Computed values

PET-OMAD-S (machine-learned potential) gives Mo3AlGa2Sb3 in Fmm2 (-0.8% biaxial strain in the (100) plane) an energy relative to the unstrained cell of 2.386 meV/atom and a mean in-plane stress, positive in tension of -2.986 GPa. DFT (PBEsol) predicts that Al3PAs2 in Imm2, no. 44 has a bulk modulus of 77 GPa. As measured, MoTe2 (P63/mmc) has a band gap of 0.85 eV (ionic gate spectroscopy). GW (G₀W₀@HSE06) gives 3R-MoTe2 a calculated band gap of 1.18 eV. HSE06+BSE gives SiN2 in Pa-3 (-1% uniaxial strain along [111]) a binding energy of the lowest direct exciton of 0.337 eV and a refractive index at 589 nm with excitons of 2.316.